DFT results

With TASK, we obtain for a neutral vacancy on the Se sublattice (site 3 of 5) in ordered GaTe0.375Se0.625 (Cm) (cell size N_atoms = 32) a theoretical widest band gap in the vicinity of the Fermi level of 1.075 eV and a theoretical ε(lowest unoccupied) − ε(highest occupied) of 1.075 eV.
Measurements on undoped O3TiZn (R-3) find a band gap of 3.1 eV. Calculations on substitutional Mn on the Zn site in LiNbO3-type O3TiZn (dopant: Mn, 12.5%) with AK13 yield a theoretical widest band gap in the vicinity of the Fermi level of 1.732 eV and a theoretical ε(lowest unoccupied) − ε(highest occupied) of 1.732 eV.
Experiment gives InO6SbSr2 (P21/c) an optical gap of 4.0 eV (roughly, leaving aside a weak absorption at lower energies, at room temperature, by diffuse reflectance, on a powder). Calculations on InO6SbSr2 (C2/m) with HSE06 yield a theoretical widest band gap in the vicinity of the Fermi level of 3.475 eV and a theoretical ε(lowest unoccupied) − ε(highest occupied) of 3.475 eV.
Calculations on substitutional Zn on the Ag site in Ag2GeSTe2 (Cm) (1/12 substitution) with HSE06 yield a theoretical widest band gap in the vicinity of the Fermi level of 0.302 eV and a theoretical ε(lowest unoccupied) − ε(highest occupied) of 0.000 eV.
Calculations on Be3ZnS2Se2 (Cmm2) with evGW0@r2SCAN yield a theoretical widest band gap in the vicinity of the Fermi level of 3.685 eV and a theoretical ε(lowest unoccupied) − ε(highest occupied) of 3.685 eV.
With HSE06, we obtain for a two-dimensional structure of Br6CdV2 a theoretical widest band gap in the vicinity of the Fermi level of 3.461 eV, a theoretical ε(lowest unoccupied) − ε(highest occupied) of 3.461 eV and a maximum site-projected spin moment of 2.689 μ_B.
Calculations on Ge2Si5 (C2/m) with r2SCAN yield a theoretical widest band gap in the vicinity of the Fermi level of 0.695 eV and a theoretical ε(lowest unoccupied) − ε(highest occupied) of 0.695 eV.
With HSE06, we obtain for a neutral vacancy on the Ba sublattice (15-fold site) in B2Ba2ClO6Y (P21/m) (cell size N_atoms = 48) a theoretical widest band gap in the vicinity of the Fermi level of 4.713 eV, a theoretical ε(lowest unoccupied) − ε(highest occupied) of 0.119 eV, a net spin magnetization integrated over the cell of 2 μ_B and a maximum site-projected spin moment of 0.364 μ_B.
With PBE0@PBE, we obtain for a neutral Se-on-Te antisite defect (site 1 of 4) in a sheet of BiSbSeTe2 (cell size N_atoms = 20) a theoretical widest band gap in the vicinity of the Fermi level of 1.765 eV and a theoretical ε(lowest unoccupied) − ε(highest occupied) of 1.765 eV.
Measurements on GeO2 (P3121) find a band gap of 6.6 eV (hexagonal, quartz type). Calculations on hexagonal GeO2 with vdW-DF-cx yield a theoretical widest band gap in the vicinity of the Fermi level of 3.622 eV and a theoretical ε(lowest unoccupied) − ε(highest occupied) of 3.622 eV.
When undoped HfO3Sr (cubic perovskite, Pm-3m) is measured, the band gap is 6.1 eV. With M08-HX, we obtain for substitutional Cd on the Sr site in tetragonal HfO3Sr (I4/mcm) (1/8 substitution) a theoretical widest band gap in the vicinity of the Fermi level of 8.096 eV.
As measured, La2O5Si (P21/c) has an optical gap of 4.94 eV (undoped, indirect-allowed Tauc plot, diffuse reflectance). Calculations on substitutional Y on the La site (8-fold site) in monoclinic La2O5Si (1/8 substitution) with DD-PBE0 yield a theoretical widest band gap in the vicinity of the Fermi level of 7.192 eV and a theoretical ε(lowest unoccupied) − ε(highest occupied) of 7.192 eV.